DFT results

DFT (PBEsol) predicts that ZrSnO4 in I-4m2 (+2.4% biaxial strain in the (001) plane) has an energy difference ΔE with respect to the unstrained lattice of 11.25 meV/atom and an average in-plane stress (σxx + σyy)/2 (tensile > 0) of 5.429 GPa.

DFT-LDA predicts that Sn2P2Te5 in P-3m1 has a stiffness matrix element C44 of 49.06 GPa and a VRH Poisson's ratio of 0.236.

DFT (PBEsol) predicts that MoPt3 in I4/mmm has a heat of formation of -0.30 eV per atom.

SevenNet-l3i5 (machine-learned potential) predicts that LaAgO3 in R-3c has an atomic volume of 14.0 Å3/atom.

SevenNet-l3i5 (machine-learned potential) predicts that ZnS (zinc sulfide) in P3m1 has an atomic volume of 20.3 Å3/atom. Experiment gives ZnS (P63mc) a volume of 19.81 Å³/atom (diffraction).

SevenNet-l3i5 (machine-learned potential) gives Ta2MnVPt4 in Cmmm an atomic volume of 15.4 Å3/atom.

DFT (PBEsol) predicts that FeSi (iron monosilicide) in Pm-3m (+2% biaxial strain in the (111) plane, other dimensions held) (remark: without LO-TO splitting) has a highest-frequency Γ mode without LO–TO splitting of 325 cm^-1. In experiments on unstrained FeSi (cubic B20, P213), the highest zone-centre phonon is 436 cm⁻¹ (Raman scattering).

DFT (PBEsol) predicts that LuNbSi in P4/nmm has a lowest zone-centre optic mode frequency (negative when imaginary) of 93.89 cm^-1.

r2SCAN meta-GGA gives SrLi2GeS2Se2 in C2 (-1% biaxial strain in the (001) plane) an atomic volume of 22.4 Å3/atom.

HISS gives MgLu2Zn in Fm-3m a stiffness matrix element C44 of 56.88 GPa, a VRH Poisson's ratio of 0.222, a longitudinal acoustic velocity (polycrystalline average) of 3.687 km s⁻¹, an isotropic aggregate VS of 2.203 km s⁻¹ and an elastic Debye temperature θD of 253.0 K.

optB86b-vdW predicts that V2CGa in R-3m has a density of states within about 0.2 eV of the Fermi energy of 0.626 states/eV per atom and an average vF of 3.132 10⁵ m/s.

rSCAN gives L12 TiRh3 (-3% uniaxial strain along [001]) a density of states within about 0.2 eV of the Fermi energy of 0.884 states/eV per atom, an average vF of 4.196 10⁵ m/s, an energy difference ΔE with respect to the unstrained lattice of 10.32 meV/atom and a σ (uniaxial, tension positive) of -7.860 GPa.

rVV10 gives ordered ReS0.5Te1.5 in P-3m1 a lowest zone-centre optic mode frequency (negative when imaginary) of 12.03 cm^-1.

r2SCAN+D3(BJ) gives Hf2ZrSe6 in R-3 a theoretical Eg^dir of 1.396 eV.

DFT (PBEsol) predicts that HgBe3S2Se2 in Pmm2 (+1.6% biaxial strain in the (001) plane) (remark: without LO-TO splitting) has a highest-frequency Γ mode without LO–TO splitting of 578 cm^-1.

HSE06 hybrid DFT predicts that NaCaBi in F-43m has a theoretical energy gap of 1.57 eV.

HSE06 hybrid DFT gives Li2MgThTe4 in P2/m a theoretical Eg^dir of 1.548 eV, a VRH shear modulus G of 18.50 GPa, a Young's modulus (Voigt–Reuss–Hill average) of 46.87 GPa, a VRH Poisson's ratio of 0.267, a longitudinal acoustic velocity (polycrystalline average) of 3.194 km s⁻¹ and an isotropic aggregate VS of 1.801 km s⁻¹.

DFT (PBEsol) predicts that Rb2Li2CaZnSe4 in C222 (+3.38% shear strain between [010] and [001]) has a theoretical Eg^dir of 2.317 eV.

SevenNet-l3i5 (machine-learned potential) gives Sc4InSiC2 in P-6m2 a stiffness matrix element C44 of 57.91 GPa, a VRH Poisson's ratio of 0.261, a longitudinal acoustic velocity (polycrystalline average) of 6.402 km s⁻¹, an isotropic aggregate VS of 3.640 km s⁻¹ and an elastic Debye temperature θD of 465.1 K.

PET-MAD-S 1.6 (machine-learned potential) gives BaCuAgSnS3Se in P1 an atomic volume of 25.4 Å3/atom.

PET-MAD-S 1.6 (machine-learned potential) predicts that LiNa2BiBr6 in R3 (remark: without LO-TO splitting) has a highest-frequency Γ mode without LO–TO splitting of 211 cm^-1.

PET-OMAD-S (machine-learned potential) gives Ca2Mg3Al in R-3m a K0 of 32 GPa.

PET-OMAD-S (machine-learned potential) gives Cu2InBSe4 in I-4 a stiffness matrix element C44 of 39.37 GPa, a VRH Poisson's ratio of 0.322, a longitudinal acoustic velocity (polycrystalline average) of 4.409 km s⁻¹, an isotropic aggregate VS of 2.260 km s⁻¹ and an elastic Debye temperature θD of 276.9 K.

r2SCAN meta-GGA gives Ti5Rh3 in Im-3m a density of states within about 0.2 eV of the Fermi energy of 1.125 states/eV per atom.

DFT (PBEsol) gives ZrTi2GeO8 in Pmmm (remark: doubtful: the cell and its end members may not have kept one structure) a mixing enthalpy with respect to Pmmm Zr3GeO8 and Pmmm Ti3GeO8 of 36.91 meV/atom.

r2SCAN meta-GGA predicts that ordered Mo0.75W0.25N in P-6m2 (-0.8% uniaxial strain along [11-20]) has a lowest zone-centre optic mode frequency (negative when imaginary) of 114.8 cm^-1.

WC gives TaNb3C4 in Pm-3m a density of states within about 0.2 eV of the Fermi energy of 0.358 states/eV per atom.

PET-OMat-S (machine-learned potential) predicts that ordered PbSe0.75S0.25 in Cm has an atomic volume of 40.4 Å3/atom.

r2SCAN meta-GGA gives ScZrRuPt in F-43m (+1% biaxial strain in the (001) plane) a theoretical density of 10.28 g/cm³, an average nearest-neighbor distance of 2.831 Å, a distance from ruthenium to the closest atom in its first coordination shell of 2.831 Å, a longest Ru bond length in the first coordination shell of 2.831 Å and a lattice strain perpendicular to the (001) planes of -2.128 %.

DFT-LDA gives InGeTe2 in R-3m (+1.5% biaxial strain in the (0001) plane) a density of states within about 0.2 eV of the Fermi energy of 0.432 states/eV per atom and an average vF of 7.478 10⁵ m/s.

HSE06 hybrid DFT predicts that BaAu2SiTe3Se in P1 (-0.8% uniaxial strain along [100]) (remark: without LO-TO splitting) has a highest-frequency Γ mode without LO–TO splitting of 399 cm^-1.

SevenNet-l3i5 (machine-learned potential) predicts that Mg2SiO4 (magnesium orthosilicate) in Cmc21 (+1.2% biaxial strain in the (001) plane) has an energy difference ΔE with respect to the unstrained lattice of 2.499 meV/atom and an average in-plane stress (σxx + σyy)/2 (tensile > 0) of 3.616 GPa.